Compound & Symmetry & System & measured & Method & Result \\
\hline
GaNbF$_{6}$ & Fm$\bar{3}$m & (001) face, 13.4 Å thick film & - & GGA-PBEsol & CBM depth below vacuum 4.4 eV \\
PbNbO3 & Pm-3m & neutral Pb vacancy, 40-atom cell & - & GGA-PBEsol & electronic density of states near the Fermi level (within about 0.4 eV) 0.317 states/eV per atom \\
Ag$_{5}$NaAs$_{2}$S$_{8}$ & Pm & - & - & HSE06 hybrid DFT & threshold energy for strong absorption (10 per micrometer) 2.702 eV; reflectance at 589 nm 23.22 %; refractive index n (λ = 589 nm) 2.854; refractive index n (λ = 193 nm) 2.078; optical extinction coefficient at a wavelength of 193 nm 1.158 \\
NiSc$_{2}$Zn & P4/mmm & - & - & r2SCAN meta-GGA & mean atomic volume 17 A^3/atom \\
KIrS2 & R3m & (11-20) surface, 16.6 Å film & - & HSE06 hybrid DFT & theoretical smallest direct gap 1.451 eV \\
lithium sulphide & P6$_{3}$/mmc & - & Li2S (Fm-3m): volume 15.62 Å³/atom (diffraction) & GGA-PBEsol & mean atomic volume 16 A^3/atom \\
Mg4Pt2AgPd5 & C2/m & - & - & GGA-PBEsol & mean atomic volume 15 A^3/atom \\
NiYGeSi & Cmcm & (001) face, 6.0 Å thick film & - & r2SCAN meta-GGA & E$_{surf}$ 1.4 J m⁻² \\